Computed values

## Fe2P-type BaI2
PBE+D3(BJ) results
mean atomic volume: 40.8 Å³ per atom
expt.: BaI2 (Pnma): volume 42.18 Å³/atom (diffraction)

## trigonal Si3Ge2Sn (P3m1, trigonal), -2% uniaxial strain along [1-100]
PET-MAD-S 1.6 (machine-learned potential) results
mean atomic volume: 22.9 Å³ per atom

## cubic K3PCl6 (Fm-3m, cubic)
DFT-LDA results
mean atomic volume: 27.0 Å³ per atom

## orthorhombic Zn3WN4 (Pmn21, orthorhombic)
DFT (PBEsol) results
mean atomic volume: 12.1 Å³ per atom

## Hf2NbO6 (P-3m1), +3% biaxial strain in the (0001) plane
MACE-MPA-0 (machine-learned potential) results
mean atomic volume: 11.0 Å³ per atom

## tetragonal Ge2SiN4 (I-42d, tetragonal), -1.5% biaxial strain in the (100) plane
DFT (PBEsol) results
mean atomic volume: 10.6 Å³ per atom

## tetragonal Sr2ZrTiO6 (I4/m, tetragonal), at 8 GPa
PET-OMAD-S (machine-learned potential) results
mean atomic volume: 12.1 Å³ per atom

## trigonal TiNbAlC (P-3m1, trigonal), -1.2% uniaxial strain along [1-100]
PET-OMat-S (machine-learned potential) results
mean atomic volume: 14.3 Å³ per atom